Computed values

1. EuBi2O4Br in P4/mmm, +1.2% (001) biaxial strain: PET-OMat-S (machine-learned potential) atomic volume 18.7 Å³/atom; vs experiment: unstrained EuBi2O4Br (P4/mmm): volume 17.46 Å³/atom (diffraction)
2. Bi5Sb3 in R3m, 4.5 GPa: DFT-LDA atomic volume 29.6 Å³/atom
3. ordered CdS0.5Se0.5 in P-4m2, +1% axial strain in the [100] direction: PBEsol+D3 atomic volume 26.1 Å³/atom
4. B2NP in P-4m2: PET-OMAD-S (machine-learned potential) atomic volume 8.7 Å³/atom
5. ordered Ga0.75Al0.25P0.5As0.5 in Pmm2: DFT (PBE) atomic volume 22.2 Å³/atom
6. Ti2CS2 in I4/mmm: PBE+D3(BJ) atomic volume 16.6 Å³/atom
7. Zn3S2Se in P-3m1: DFT (r2SCAN) atomic volume 17.1 Å³/atom
8. GeSiO4 in Cmmm, +1% uniaxial strain along [001]: rigid-ion Morse (force field) atomic volume 8.9 Å³/atom
9. ZrPtS4 in P2/m: PBE+D3(BJ)-ATM atomic volume 20.0 Å³/atom
10. TiSi3C4 in P3m1: DFT-LDA atomic volume 10.8 Å³/atom
11. SnAl7 in P4/mmm: DFT (PBEsol) atomic volume 17.6 Å³/atom
12. SnGeO4 in Cmmm: rev-vdW-DF2 atomic volume 11.2 Å³/atom
13. CsInOS in Pmm2, at 1.5 GPa: MACE-MPA-0 (machine-learned potential) atomic volume 27.1 Å³/atom
14. YScN2 in Imma: DFT (PBEsol) atomic volume 12.8 Å³/atom
15. Ba3ZrTi2O9 in P4/mmm, -0.5% biaxial strain in the (001) plane: DFT (PBEsol) atomic volume 13.2 Å³/atom
16. CsCeO2 in P4/mmm: DFT-LDA atomic volume 21.2 Å³/atom
17. ordered WTiS3.5Se0.5 in Cm: GFN1-xTB (tight binding) atomic volume 17.0 Å³/atom
18. TiCrN in Cmmm: PET-OMat-S (machine-learned potential) atomic volume 11.1 Å³/atom
19. Co2Cu in I4/mcm: PET-OMat-S (machine-learned potential) atomic volume 11.8 Å³/atom
20. Ta2NbWSe8 in P-1: DFT (PBEsol) atomic volume 20.7 Å³/atom
21. BaSr3Si4N8 in Cm, +1.5% biaxial strain in the (001) plane: CHGNet 0.3.0 (machine-learned potential) atomic volume 14.6 Å³/atom
22. ZnIn4SnN6 in Cm: DFT (PBE) atomic volume 15.4 Å³/atom
23. MgCo2O3 in Cmc21: DFT (PBEsol) atomic volume 11.0 Å³/atom
24. In3GaBi4 in Pmm2, +2.4% biaxial strain in the (100) plane: DFT (PBEsol) atomic volume 28.8 Å³/atom
25. Li2ZnGe in Cmcm: DFT (PBE) atomic volume 17.0 Å³/atom; vs experiment: Li2ZnGe (F-43m): volume 14.28 Å³/atom (diffraction)
26. GaB3N3As in Pmm2, 2 GPa: GFN1-xTB (tight binding) (remark: doubtful: it relaxed to a cell whose proportions differ from the given one's by over 8%) atomic volume 10.7 Å³/atom
27. ordered Zr0.4Ti0.6N in R-3m: PET-OMat-S (machine-learned potential) atomic volume 10.6 Å³/atom
28. Mo3Ru5 in Pmm2: DFT (r2SCAN) atomic volume 14.3 Å³/atom
29. Hg2PF in R3m, 4.5 GPa: DFT (PBEsol) atomic volume 17.7 Å³/atom
30. NaH in Fm-3m, +1% (001) biaxial strain: DFT-LDA atomic volume 13.1 Å³/atom; vs experiment: unstrained NaH (Fm-3m): volume 14.53 Å³/atom (diffraction)
31. NiAs-type MoN, -1.5% axial strain in the [0001] direction: DFT (PBEsol) atomic volume 9.8 Å³/atom; vs experiment: unstrained MoN (P63mc): volume 10.01 Å³/atom (diffraction)
32. Cd2ZnTe3 in I-4m2: PW91 atomic volume 34.2 Å³/atom